Simulation summary

- SrBi2Nb2O9 in Cmc21: vdW-DF-cx (remark: without LO-TO splitting) highest-frequency Γ mode without LO–TO splitting 869 1/cm
- AlTi4N3 in P63/mmc: r2SCAN (remark: without LO-TO splitting) highest-frequency Γ mode without LO–TO splitting 613 1/cm; vs expt.: highest zone-centre phonon = 596 cm⁻¹ (highest Raman-active mode, E1g, Raman spectroscopy)
- NiO in Fm$\bar{3}$m: r²SCAN+rVV10 (remark: without LO-TO splitting) highest-frequency Γ mode without LO–TO splitting 396 1/cm; vs expt.: highest zone-centre phonon = 399 cm⁻¹ (at room temperature, by infrared reflectivity, on a single crystal)
- powellite (CaMoO$_4$): optB86b-vdW (remark: without LO-TO splitting) highest-frequency Γ mode without LO–TO splitting 866 1/cm; vs expt.: highest zone-centre phonon = 877 cm⁻¹ (Raman spectroscopy)
- wittichenite (BiCu$_3$S$_3$): HSEsol (remark: without LO-TO splitting) highest-frequency Γ mode without LO–TO splitting 358 1/cm; vs expt.: BiCu3S3 (P212121): highest zone-centre phonon = 331 cm⁻¹ (film, Raman)
- KTaO3 in Pm-3m: revTPSS (remark: without LO-TO splitting) highest-frequency Γ mode without LO–TO splitting 527 1/cm; vs expt.: highest zone-centre phonon = 543 cm⁻¹ (powder, 300 K, infrared reflectivity)
- rock-salt PbSe in Fm-3m: r²SCAN+rVV10 (remark: without LO-TO splitting) highest-frequency Γ mode without LO–TO splitting 44 1/cm; vs expt.: zone-centre TO phonon = 44 cm⁻¹ (NaCl type, 77 K)
- PtSe2 in P-3m1: PET-MAD, harmonic, on a structure that the potential relaxed and DFT didn't (remark: without LO-TO splitting) highest-frequency Γ mode without LO–TO splitting 222 1/cm
- rock-salt EuS: revPBE+D3 (remark: without LO-TO splitting) highest-frequency Γ mode without LO–TO splitting 220 1/cm; vs expt.: zone-centre TO phonon = 178.4 cm⁻¹ (cubic, IR measurement)
- ceria (CeO$_2$): optB86b-vdW (remark: without LO-TO splitting) highest-frequency Γ mode without LO–TO splitting 430 1/cm; vs expt.: highest zone-centre phonon = 462 cm⁻¹ (cubic fluorite, powder, Raman spectroscopy)
- rock-salt TiN in Fm$\bar{3}$m: r²SCAN+D3 (remark: without LO-TO splitting) highest-frequency Γ mode without LO–TO splitting 537 1/cm
- Ta$_2$AlC MAX phase in P6$_3$/mmc: AM05 (remark: without LO-TO splitting) highest-frequency Γ mode without LO–TO splitting 687 1/cm
- rock-salt BaO in Fm$\bar{3}$m: vdW-DF2 (remark: without LO-TO splitting) highest-frequency Γ mode without LO–TO splitting 114 1/cm; vs expt.: highest zone-centre phonon = 146 cm⁻¹ (infrared TO mode)
- zinc-blende AlP in F-43m: BLYP (remark: without LO-TO splitting) highest-frequency Γ mode without LO–TO splitting 413 1/cm; vs expt.: zone-centre TO phonon = 54.5 meV (zincblende)
- NaCl-type LaS: r²SCANh (remark: without LO-TO splitting) highest-frequency Γ mode without LO–TO splitting 262 1/cm
- wurtzite CdSe in P6$_3$mc: MS2 (remark: without LO-TO splitting) highest-frequency Γ mode without LO–TO splitting 183 1/cm
- rock-salt NaI: PBE0 (remark: without LO-TO splitting) highest-frequency Γ mode without LO–TO splitting 108 1/cm; vs expt.: NaI (Fm-3m): highest zone-centre phonon = 115 cm⁻¹ (film, far-infrared transmission)
- Ti$_3$GeC$_2$ in P6$_3$/mmc: vdW-DF2 (remark: without LO-TO splitting) highest-frequency Γ mode without LO–TO splitting 612 1/cm; vs expt.: highest zone-centre phonon = 664 cm⁻¹ (highest Raman-active mode, A1g, Raman spectroscopy)
- ZB GaAs: revTPSS (remark: without LO-TO splitting) highest-frequency Γ mode without LO–TO splitting 259 1/cm; vs expt.: highest zone-centre phonon = 268.2 cm⁻¹ (far-infrared ellipsometry)
- inverse spinel NiFe2O4 in Imma: optB88-vdW (remark: without LO-TO splitting) highest-frequency Γ mode without LO–TO splitting 608 1/cm; vs expt.: NiFe2O4 (spinel, Fd-3m): highest zone-centre phonon = 700 cm⁻¹ (powder, Raman)
- nine-layer rhombohedral BaRuO$_3$: SCAN (remark: without LO-TO splitting) highest-frequency Γ mode without LO–TO splitting 641 1/cm; vs expt.: highest zone-centre phonon = 625 cm⁻¹ (9-layer polytype, single crystal, 300 K, Raman scattering)
- pyrochlore Nd$_2$Zr$_2$O$_7$: LDA (remark: without LO-TO splitting) highest-frequency Γ mode without LO–TO splitting 758 1/cm
- γ-CuI in F$\bar{4}$3m: PET-MAD, harmonic, on a structure that the potential relaxed and DFT didn't (remark: without LO-TO splitting) highest-frequency Γ mode without LO–TO splitting 135 1/cm; vs expt.: highest zone-centre phonon = 133 cm⁻¹ (single crystal, 80 K, Raman)
- rock-salt CaSe in Fm$\bar{3}$m: SCAN (remark: without LO-TO splitting) highest-frequency Γ mode without LO–TO splitting 181 1/cm; vs expt.: highest zone-centre phonon = 168 cm⁻¹ (single crystal, infrared reflection)
- α-MoO$_3$: vdW-DF3-opt2 (remark: without LO-TO splitting) highest-frequency Γ mode without LO–TO splitting 1018 1/cm; vs expt.: highest zone-centre phonon = 995 cm⁻¹ (α, orthorhombic, powder, Raman-active modes only, Raman scattering)
- rutile SnO$_2$ in P4$_2$/mnm: PBE+D3 (remark: without LO-TO splitting) highest-frequency Γ mode without LO–TO splitting 726 1/cm; vs expt.: highest zone-centre phonon = 773 cm⁻¹ (rutile (cassiterite), Raman)
- perovskite KMgF$_3$ in Pm$\bar{3}$m: vdW-DF2 (remark: without LO-TO splitting) highest-frequency Γ mode without LO–TO splitting 441 1/cm; vs expt.: highest zone-centre phonon = 456.7 cm⁻¹ (single crystal, infrared reflectivity at room temperature)
- rutile-type ZnF$_2$: rev-vdW-DF2 (remark: without LO-TO splitting) highest-frequency Γ mode without LO–TO splitting 497 1/cm; vs expt.: highest zone-centre phonon = 522 cm⁻¹ (polarized Raman scattering at room temperature)
- 2H-SnS$_2$: LAK (remark: without LO-TO splitting) highest-frequency Γ mode without LO–TO splitting 338 1/cm; vs expt.: highest zone-centre phonon = 339 cm⁻¹ (single crystal, room-temperature far-infrared reflectivity)
- rock-salt NaCl in Fm-3m: BLYP (remark: without LO-TO splitting) highest-frequency Γ mode without LO–TO splitting 138 1/cm; vs expt.: NaCl (Fm-3m): highest zone-centre phonon = 164 cm⁻¹ (film, far-infrared transmission)
- RbCoF$_3$ in Pm$\bar{3}$m: HSEsol (remark: without LO-TO splitting) highest-frequency Γ mode without LO–TO splitting 394 1/cm; vs expt.: highest zone-centre phonon = 372.6 cm⁻¹ (infrared reflectivity fit)
- β-Cs$_2$SO$_4$: r²SCAN+D4 (remark: without LO-TO splitting) highest-frequency Γ mode without LO–TO splitting 1136 1/cm